In the lab, BaMnGe (P4/nmm) shows a = 4.521, c = 7.906 Å (diffraction). According to DFT-r2SCAN, BaMnGe (barium manganese germanide) [P4/nmm, No. 129] (remark: doubtful: this method may have relaxed the cell to another structure than the given one) has a lattice constant c of 10.07 Å and a density of 4.567 g/cm³.
According to DFT-r2SCAN, TiHfSi2S8 [I-4m2, No. 119] (uniaxial [100] strain of -2.25%) has a lattice constant c of 7.372 Å, a density of 3.756 g/cm³, a mean distance to the nearest neighbour of 2.181 Å, a shortest distance from Ti to its first shell of neighbours of 2.510 Å, a longest distance from Ti to its first shell of neighbours of 2.617 Å and a mean transverse strain of 0.418 %.
Experimentally, unstrained PbO2 (plattnerite (rutile type), P42/mnm) has a density of 9.42 g/cm³. At the DFT-HSE06 level, lead(IV) oxide (PbO2) [I4/m, No. 87] (uniaxial [110] strain of -4.5%) shows a lattice constant c of 3.364 Å, a density of 7.769 g/cm³, a mean distance to the nearest neighbour of 2.146 Å, a shortest distance from Pb to its first shell of neighbours of 2.132 Å, a longest distance from Pb to its first shell of neighbours of 2.199 Å and a mean transverse strain of 1.347 %.
At the DFT-r2SCAN level, Na2Li2CaP2 (sodium lithium calcium phosphide) [R-3m, No. 166] (uniaxial [1-100] strain of -0.8%) shows a lattice constant c of 24.58 Å, a density of 1.979 g/cm³, a mean distance to the nearest neighbour of 2.712 Å, a shortest distance from P to its first shell of neighbours of 2.514 Å, a longest distance from P to its first shell of neighbours of 2.533 Å and a mean transverse strain of 0.181 %.
According to DFT-r2SCAN, CaPdGa2Si (calcium palladium gallium silicide) [Imm2, No. 44] (remark: doubtful: two programs disagree under PBEsol) has a lattice constant c of 10.66 Å.
Measurements on unstrained Be2KBO3F2 (R32) find a = 4.427, c = 18.744 Å and a density of 2.4 g/cm³ (single crystal). At the DFT-r2SCAN level, Be2KBO3F2 [R32, No. 155] (-2.25% isotropic strain within the (10-10) plane) shows a lattice constant c of 18.12 Å, a density of 2.531 g/cm³, a mean distance to the nearest neighbour of 1.578 Å, a shortest distance from F to its first shell of neighbours of 1.516 Å, a longest distance from F to its first shell of neighbours of 1.516 Å and a strain normal to the (10-10) plane of 0.889 %.
At the DFT-r2SCAN level, RbHgBiF6 (rubidium mercury bismuth fluoride) [P312, No. 149] (remark: doubtful: two programs disagree under PBEsol) shows a lattice constant c of 5.599 Å.
At the DFT-r2SCAN level, Al3In2As2Sb3 [R3m, No. 160] (remark: doubtful: two programs disagree under PBEsol) shows a lattice constant c of 53.31 Å.
According to DFT-r2SCAN, Al2InPSb2 [Cm, No. 8] has a lattice constant c of 10.61 Å, a density of 4.368 g/cm³, a mean distance to the nearest neighbour of 2.599 Å and a mean distance from P to its 4 nearest neighbours of 2.554 Å.
Experiment gives unstrained HgS (cinnabar, P3121) a = 4.149, c = 9.495 Å (298 K, X-ray diffraction). Experiment gives unstrained HgS (trigonal, red, P3121) a density of 8.1 g/cm³ (293 K). According to r²SCAN+D3(BJ), alpha-mercuric sulfide (+3% isotropic strain within the (0001) plane) has a lattice constant c of 9.378 Å, a density of 7.683 g/cm³, a mean distance to the nearest neighbour of 2.380 Å, a shortest distance from S to its first shell of neighbours of 2.380 Å, a longest distance from S to its first shell of neighbours of 2.380 Å and a strain normal to the (0001) plane of -1.858 %.
At the DFT-PBEsol level, cadmium(II) sulfide (CdS) [P3121, No. 152] shows a lattice constant c of 9.432 Å.
In experiments on PdF4 (Fdd2), a = 9.24, b = 9.339, c = 5.828 Å (diffraction, on the paper's own axes). According to DFT-r2SCAN, palladium(IV) fluoride (PdF4) [Fdd2, No. 43] (remark: doubtful) has a lattice constant c of 5.792 Å.